* OTl2, F_O defect in a sheet, 1/12 substitution: GGA-PBEsol (remark: doubtful) total magnetic moment per cell 0.432 Bohr magnetons, maximum local spin moment 0.003 Bohr magnetons
* LiAl (space group R-3m), Mg substituting for Li, under +2% of biaxial strain in the (111) plane, 6.25% Mg: GGA-PBE electronic density of states near the Fermi level (within about 0.4 eV) 0.210 states/eV per atom
* AsBiGa2 (space group No. 160): vdW-DF-cx calculated band gap 0.00 eV
* ClFeO (space group No. 59), sheet, 1-layer slab: LDA+U (remark: doubtful) valence band maximum below the vacuum level 7.02 eV
* GeSi3TaTi3 (space group No. 25): DFT-LDA electronic density of states near the Fermi level (within about 0.4 eV) 0.591 states/eV per atom
* NbSe2 (space group No. 194), sheet, 4L: GGA-PBEsol calculated band gap 0.00 eV [expt.: bulk NbSe2 (2H, P63/mmc): band gap = 0 eV (a metal, no gap)]
* F2HIn (space group No. 123): GGA-PBE cell parameter a 4.256 Å, unit-cell edge length c 3.704 Å, ρ 3.806 g/cm^3, average nearest-neighbor distance 1.990 Å, mean F–neighbor distance (2 nearest neighbors) 2.128 Å
* 3R-MoTe2 (space group No. 160): r2SCAN+rVV10 mean atomic volume 25.8 Å3/atom [expt.: MoTe2 (P63/mmc): volume = 24.96 Å³/atom (diffraction)]
* HfCoNiSi2 (space group I-4m2), (100) surface, 3.7 Å film: RPBE (remark: doubtful: it includes the strain energy of another functional's geometry) surface formation energy 2.12 J m⁻²
* chalcopyrite ZnGeP2 (space group I-42d): DFT-LDA maximum zone-centre vibrational frequency of the computational cell 393.3 cm^-1
* NbSe4W (space group No. 12), sheet, 1-layer slab: PBE+D3(BJ) electronic density of states near the Fermi level (within about 0.2 eV) 0.594 states/eV per atom
* AsSbSeTe2 (space group R3m), sheet, 1 layer: PBE+D3(BJ) E_vac − E_CBM 4.10 eV
* Al2Cu (space group No. 164), Vac_Cu⁰ defect, calculated in a cell of 27 atoms: GGA-PBE average outward displacement of the defect's nearest neighbors -0.013 Å, maximum host-atom displacement 0.078 Å
* LaO3Ti (space group No. 140): r²SCAN electronic density of states near the Fermi level (within about 0.4 eV) 0.450 states/eV per atom
* LaSr(11-20) slab (space group No. 187), slab thickness = 9.6 Å: optB88-vdW electronic density of states near the Fermi level (within about 0.2 eV) 1.779 states/eV per atom
* Cu2ZnSnS4 (space group I-4), Sb substituting for Sn, 1 in 4: MACE-MPA-0 (machine-learned potential) substitution energy E_sub 1.10 eV
* Sn3GeO4 (space group P21): revTPSS (remark: doubtful: it includes the strain energy of another functional's geometry) E_form -1.22 eV per atom
* Al2N6Sc3Y (space group No. 5), Sn_Al defect (6-fold site), 1/6 substitution: GGA-PBE cell parameter a 5.447 Å, length of lattice vector b 9.698 Å, unit-cell edge length c 5.442 Å, average distance from the dopant site to its 6 nearest neighbors 2.259 Å, ΔV_atom/V_atom 0.940 %
* AsS2SeTl3 (space group No. 8): r²SCAN (remark: doubtful: the cell and its end members may not have kept one structure) excess enthalpy over a mechanical mixture of R3m Tl3AsS3 and R3m Tl3AsSe3 2.056 meV per atom
* ordered Sn0.25Ge0.25Si0.5O2 (space group No. 2): GW (G0W0 from PBEsol) calculated band gap 4.71 eV
* 4H-SZn, Ga_Zn defect (site 1 of 2), 1/16 substitution: r²SCAN substitution energy E_sub 1.94 eV
* rutile O2Os: SCAN electronic density of states near the Fermi level (within about 0.4 eV) 0.380 states/eV per atom
* ordered Al0.25In0.75N (space group No. 215): PET-OMat-S (machine-learned potential) mean atomic volume 14.5 Å3/atom
* ordered Sn0.25Ge0.75 (space group No. 1), Ge_Sn⁰ defect (next to 3 Ge and 1 Sn), calculated in a cell of 24 atoms: r²SCAN average outward displacement of the defect's nearest neighbors -0.117 Å, maximum host-atom displacement 0.142 Å